Calculated properties

Sr2H4SeS3 in #8 by HSE06+D3(BJ) → hole effective mass (harmonic mean over directions) 0.834 m₀, largest normal-mode wavenumber at the simulation cell's Brillouin-zone center 2713 cm^-1, ΔH_mix relative to SrH2S2 (P-3m1) and SrH2Se2 (P-3m1) 1.350 meV atom⁻¹
Ge5Si3 in #38 by TASK → theoretical min. direct gap 0.995 eV
Ti2Mo in #12 by DFT (PBEsol) → D(E) averaged from about 0.2 eV below to about 0.2 eV above E_F 1.414 states/eV per atom, average v_F 2.726 10⁵ m/s, Drude plasma energy ħω_p averaged over directions 4.842 eV, mean ρ_0 × λ over crystal directions 7.392 10⁻¹⁶ Ω m²
Nb3W5 in #229 by DFT (PBEsol) → D(E) averaged from about 0.2 eV below to about 0.2 eV above E_F 0.443 states/eV per atom, polycrystalline shear modulus in the Voigt-Reuss-Hill approximation 113.5 GPa, Hill-averaged Young's modulus 298.7 GPa, C11 450.8 GPa, C12 178.9 GPa, C44 100.7 GPa
Y3AgZn2 in #164 by DFT (PBEsol) → c-axis resistivity–mean free path product 23.73 10⁻¹⁶ Ω m²
BaHBrCl in #6, at 2 GPa by hybrid DFT (HSE06) → volume 25.6 Å³ per atom
BaLi2Te2 in #139 by hybrid DFT (HSE06) → volume 28.3 Å³ per atom
BaCaAg2P2 in #164 by hybrid DFT (HSE06) → theoretical VBM–CBM gap 0.57 eV
cubic double perovskite Sr2MnTeO6 by WC (remark: not the ground state) → theoretical VBM–CBM gap 0.00 eV
Hf2ZrS4Se2 in #156 by vdW-DF-C09 → effective mass of electrons 0.56 m₀
Sr2Zn in I4/mmm by DFT (PBEsol) (remark: without LO-TO splitting) → highest Γ-point phonon frequency 118 cm^-1
Ca2PdNiZn in #44, at 10 GPa by DFT (PBEsol) → volume 17.5 Å³ per atom
MgTl2SiTe4 in #121, +3% uniaxial strain along [100], other dimensions held by AM05 → strain energy per atom 2.492 meV atom⁻¹, uniaxial normal stress (compression negative) 0.834 GPa
Al2NP in Pmc21, -1% biaxial strain in the (010) plane by DFT (PBEsol) (remark: without LO-TO splitting) → highest Γ-point phonon frequency 676 cm^-1
VNbCN in #166 by vdW-DF-cx → D(E) averaged from about 0.2 eV below to about 0.2 eV above E_F 0.449 states/eV per atom
InGa4P3Sb2 in #160 by DFT (PBEsol) → E_f -0.19 eV atom⁻¹
Ga3AlPSb3 in #8, +2% biaxial strain in the (010) plane by DFT (r2SCAN) → volume 27.4 Å³ per atom
alpha′-Ag3In in #221, -1% uniaxial strain along [111] by DFT (r2SCAN) (remark: doubtful: the k-mesh, or the interpolation on it, may be too coarse; without LO-TO splitting) → highest Γ-point phonon frequency 149 cm^-1
CuAl5 in Pmmm by PET-OMAD-S (machine-learned potential) (remark: without LO-TO splitting) → highest Γ-point phonon frequency 325 cm^-1
Hf2TiSb in #123 by PET-OMat-S (machine-learned potential) (remark: without LO-TO splitting) → highest Γ-point phonon frequency 195 cm^-1
Cs2HfCl4Br2 in #139 by DFT (PBEsol) → E_f -2.01 eV atom⁻¹
Sc4AuAg3 in #123 by MS0 → D(E) averaged from about 0.2 eV below to about 0.2 eV above E_F 0.617 states/eV per atom
LaAgAu3 in Imm2 by hybrid DFT (HSE06) → theoretical VBM–CBM gap 0.00 eV
Ti2Cd in #194 by DFT (r2SCAN) → volume 18.5 Å³ per atom; vs measured: Ti2Cd (I4/mmm): volume 18.36 Å³/atom (diffraction)
Cs3RbAu2P2 in Pm, +1.5% biaxial strain in the (001) plane by hybrid DFT (HSE06) → theoretical min. direct gap 1.454 eV
NiAs-type AlP, at 4 GPa by HSE12s → theoretical VBM–CBM gap 0.00 eV; vs measured: AlP (F-43m) at ambient pressure: band gap 2.42 eV (298 K)
YAl2GaN4 in #6 by hybrid DFT (HSE06) → volume 12.4 Å³ per atom
HfZrTiS6 in #8 by HSE06+D3(BJ) → theoretical VBM–CBM gap 1.03 eV
PtCuGa4 in #123 by DFT (r2SCAN) → D(E) averaged from about 0.2 eV below to about 0.2 eV above E_F 0.304 states/eV per atom, Drude plasma energy ħω_p averaged over directions 7.655 eV, ω_p (basal plane) 7.816 eV, ω_p ∥ c 7.320 eV, mean ρ_0 × λ over crystal directions 9.450 10⁻¹⁶ Ω m², ab-plane ρ × λ 9.042 10⁻¹⁶ Ω m²
YNiSiN in #129 by PBEsol+DMFT → maximum PM-phase persistent d-shell moment 0.060 Bohr magnetons, highest instantaneous on-site magnetic moment of the d electrons 0.978 Bohr magnetons, quasiparticle mass enhancement 1.130
laitakarite (Bi4Se3) in R-3m, -1.5% uniaxial strain along [1-100] by GFN1-xTB (tight binding) → strain energy per atom 0.983 meV atom⁻¹, uniaxial normal stress (compression negative) -0.763 GPa
BaGeS2 in Pm by AM05 → E_f -1.17 eV atom⁻¹